Calculated properties

ScAlS2Se (P2/m, No. 10) by PBEsol -> atomic volume 21 Å³ per atom
KBiO2 (R-3m, No. 166) by RPBE -> atomic volume 19 Å³ per atom [expt.: KBiO2 (C2/c): volume = 18.92 Å³/atom (diffraction)]
TaWN2 (P3m1, No. 156), +2% strain applied along the [0001] axis by r2SCAN -> atomic volume 12 Å³ per atom
ZrMoPBr (Pmm2, No. 25) by PBE+D3(BJ) -> atomic volume 18 Å³ per atom
TiVNbCo9 (P4mm, No. 99) by MACE-MPA-0 (machine-learned potential) -> atomic volume 12 Å³ per atom
ZrMoS5 (Pm, No. 6), external pressure of 2 GPa by SevenNet-l3i5 (machine-learned potential) (remark: doubtful: it relaxed to a cell whose proportions differ from the given one's by over 8%) -> atomic volume 22 Å³ per atom
AgBiCrMoO8 (I-4, No. 82) by PBE -> atomic volume 13 Å³ per atom
hexagonal boron nitride, biaxial ε∥ = -2%, (0001) plane by GFN1-xTB (tight binding) -> atomic volume 9 Å³ per atom [expt.: unstrained BN (P63/mmc): volume = 9.04 Å³/atom (diffraction)]
SrRu2As2 (I4/mmm), -2% uniaxial strain along [100] by SevenNet-0 (machine-learned potential) -> atomic volume 20 Å³ per atom
GaBN2 (P-6m2, No. 187) by r2SCAN+rVV10 -> atomic volume 11 Å³ per atom
Sc4YN5 (I4/mmm, No. 139), -0.5% strain applied along the [001] axis by PET-OMat-S (machine-learned potential) -> atomic volume 12 Å³ per atom
Ga2AlAs3 (I-4m2) by PET-MAD-S 1.6 (machine-learned potential) -> atomic volume 23 Å³ per atom
In4Al3P3As4 (R3m, No. 160), biaxial ε∥ = -0.5%, (0001) plane by GFN1-xTB (tight binding) -> atomic volume 24 Å³ per atom
Mg4As2O9 (P-3, No. 147), external pressure of 6 GPa by PBE -> atomic volume 10 Å³ per atom
TaWMoP3 (P3m1, No. 156) by PET-OMat-S (machine-learned potential) -> atomic volume 15 Å³ per atom
Ti3Pd5 (P4/mmm) by PBEsol -> atomic volume 15 Å³ per atom
SnGeSi4 (P3m1, No. 156), +1.5% strain applied along the [1-100] axis by MACE-MPA-0 (machine-learned potential) -> atomic volume 23 Å³ per atom
TaNi3 (Pmmn) by EAM (force field) -> atomic volume 12 Å³ per atom [expt.: volume = 12.22 Å³/atom (diffraction)]
B4NPAs2 (R3m, No. 160) by GFN1-xTB (tight binding) -> atomic volume 11 Å³ per atom
TlMnLaMoO6 (F-43m, No. 216) by PET-OMat-S (machine-learned potential) -> atomic volume 13 Å³ per atom
PtAu (P-6m2, No. 187), -1% strain applied along the [0001] axis by EAM (force field) -> atomic volume 16 Å³ per atom
ScNbSiGe (Pmc21, No. 26) by SevenNet-l3i5 (machine-learned potential) -> atomic volume 17 Å³ per atom
Ge2Bi2STe4 (Cm, No. 8) by SevenNet-l3i5 (machine-learned potential) -> atomic volume 34 Å³ per atom
GeSiN2O (P21, No. 4) by PET-OMat-S (machine-learned potential) -> atomic volume 13 Å³ per atom